Computed values

We ran PET-OMat-S (machine-learned potential) on Hf4Co2CuRh (P4/mmm) and found that its volume is 16.4 Å³/atom. When the neutral Ga_{P} defect in Ga3AlPAs3 (Pmm2) (simulation box of 32 atoms) is calculated with GGA-PBEsol (remark: doubtful), the net spin moment of the cell is 0.295 μB and the largest spin moment on one atom is 0.043 μB. We ran r2SCAN+rVV10 on the Pd_{Sn} defect (6-fold site) in Sn3O4 (P21/c) (site fraction 1/12) and found that its calculated widest gap near the Fermi level is 0.894 eV and its calculated gap between filled and empty levels is 0.894 eV. Measurements on Sn3O4 (P21/c) find a band gap of 2.61 eV (nanostructure, diffuse reflectance). When the Sc_{Hf} defect in C14 HfFe2 (site fraction 1/12) is calculated with GGA-PBEsol, the density of states within about 0.4 eV of the Fermi level is 0.957 states/eV per atom, the spin polarisation near the Fermi level is -7.20 %, the net spin moment of the cell is 33.17 μB and the largest spin moment on one atom is 1.676 μB. We ran GGA-PBEsol on Sc4GaAlN2 (P-6m2) and found that its density of states within about 0.2 eV of the Fermi level is 0.553 states/eV per atom, its shear modulus (Hill average) is 79.69 GPa, its Young's modulus (Hill average) is 193.9 GPa, its elastic constant C11 is 224.4 GPa, its elastic constant C12 is 63.85 GPa and its elastic constant C13 is 55.30 GPa. We ran mTASK on the (010) surface of MgTiO3 (P-1) (9.7 Å film) and found that its ionization energy is 7.47 eV. When the Ge_{Ni} defect in CuAl2-type Ta2Ni (x_Ge = 12.5%) is calculated with HSE06 hybrid DFT, the density of states within about 0.4 eV of the Fermi level is 0.622 states/eV per atom. When a neutral Te-on-Zn antisite (next to 3 Se and 1 Te) in Zn2SeTe (R3m) (28-atom cell) is calculated with DFT-LDA, the calculated widest gap near the Fermi level is 0.593 eV and the calculated gap between filled and empty levels is 0.593 eV. Measurements on undoped ZnSe0.5Te0.5 (alloy, F-43m) find a band gap of 2.12 eV.